1. MgFeBeH6 in R3: r2SCAN meta-GGA average volume per atom 6.9 Å^3/atom
2. Sr3Mn2O7 in I4/mmm: r²SCAN+U average volume per atom 12.1 Å^3/atom
3. Ba2MnNbO6 in I4/mmm: DFT (PBE) average volume per atom 13.8 Å^3/atom
4. stannous sulfide in Ama2: rev-vdW-DF2 average volume per atom 24.3 Å^3/atom [expt.: SnS (Pnma): volume 24.31 Å³/atom (diffraction)]